compound & space group & case & method & remark & result & experimental value \\
\hline
CoTiO3 & R-3 & on the r2SCAN+U structure & r²SCAN+U with independent particles and HSE06's gap, at 589 nm & - & refractive index n 2.37; birefringence 0.149 & - \\
inverse spinel cobalt gallate & Imma & - & rVV10 & - & Co spin magnetic moment m_s 2.42 μ_B & - \\
K2Si4O9 & P63/m & - & GGA-PBE & - & enthalpy of formation -2.60 eV atom⁻¹ & K2Si4O9 (β): formation enthalpy = -4330.4 kJ/mol (298 K) \\
CuFeS2 & I-42d & - & PBE+D3 & D3 may have made this false & Fe spin magnetic moment m_s 2.79 μ_B & ordered moment = 3.57 μB (chalcopyrite, tetragonal, for Fe, 4.2 K, powder neutron diffraction) \\
KAl3(SO4)2(OH)6 & R-3m & - & vdW-DF-cx & - & theoretical E_g 5.74 eV & - \\
2H-MoSe2 & P63/mmc & - & OFR2 & - & a-axis lattice constant 3.294 Å; cell parameter along the c axis 13.275 Å & a = 3.288 Å (2H) \\
yttrium nickel borocarbide & I4/mmm & - & vdW-DF-cx & - & enthalpy of formation -0.57 eV atom⁻¹ & - \\
cadmium chloride & R3̄m & - & HSE06+D3 & - & theoretical E_g 4.92 eV & band gap = 6.4 eV (single crystal, near-normal-incidence reflectance) \\
C15 LaPt₂ & - & - & HSEsol & - & V/N 19.3 A^3/atom & volume = 19.63 Å³/atom (diffraction) \\
CsTi3Bi5 & P6/mmm & - & r²SCAN & - & enthalpy of formation -0.39 eV atom⁻¹ & - \\
forsterite (Mg2SiO4) & Pnma & - & PBE+D3 & - & V/N 10.4 A^3/atom & volume = 10.33 Å³/atom (298 K, diffraction) \\
3C-SiC & F-43m & - & optB86b-vdW & - & G_iso 188 GPa; isotropic modulus of elasticity E 436 GPa; Poisson's ratio (polycrystalline average) 0.162; C11 385 GPa; C12 129 GPa; C13 129 GPa & shear modulus = 192 GPa (zinc blende (3C, beta), quoted earlier experiment), Young's modulus = 410 GPa (3C, polycrystal), Poisson's ratio = 0.21 (β, ceramic), C11 = 399 GPa (3C, Brillouin spectroscopy), C12 = 142 GPa (β, single crystal, 298 K) \\
monoclinic cerium phosphate & - & - & revTPSS & - & a-axis lattice constant 6.459 Å; b lattice parameter 7.049 Å; cell parameter along the c axis 8.223 Å; angle β between lattice vectors a and c 126.17 ° & b = 7.025 Å (powder X-ray diffraction, on the paper's own axes) \\
thorium sesquisulfide & Pnma & - & MS2 & - & magnetization M 0.00 μB per atom & - \\
tellurium tetraiodide & I4₁/amd & - & r²SCANh & - & theoretical E_g 2.55 eV & - \\
half-Heusler titanium nickel tin & - & - & r²SCAN, Reuss's bound at 300 K & - & incompressibility 133 GPa & bulk modulus = 124.9 GPa \\
tetragonal potassium superoxide & I4/mmm & - & vdW-DF3-opt2 & - & enthalpy of formation -1.03 eV atom⁻¹ & formation enthalpy = -284 kJ/mol (298 K) \\
B2 YAu & - & - & LDA & - & enthalpy of formation -0.90 eV atom⁻¹ & - \\
thallium bismuth telluride & R3̄m & - & vdW-DF-cx & - & a-axis lattice constant 4.512 Å; cell parameter along the c axis 23.255 Å & a = 4.526, c = 23.12 Å (X-ray diffraction) \\
zirconium silicate & I4₁/amd & - & revTPSS & - & incompressibility 216 GPa & bulk modulus = 225 GPa (zircon) \\
K₂CuGa₃Se₆ & C2/c & - & PBE+D3 & - & a-axis lattice constant 10.996 Å; b lattice parameter 11.016 Å; cell parameter along the c axis 20.739 Å; angle β between lattice vectors a and c 97.69 ° & - \\
NZP-type RbTi₂(PO₄)₃ & - & - & PBE0 & - & incompressibility 133 GPa & bulk modulus = 104 GPa (R-3c, single crystal, high-pressure single-crystal XRD) \\
L12 PdAu₃ & - & - & GGA-PBE & - & a-axis lattice constant 4.100 Å & - \\
Heusler Ru₂VSi & - & - & RPBE & - & a-axis lattice constant 5.965 Å & - \\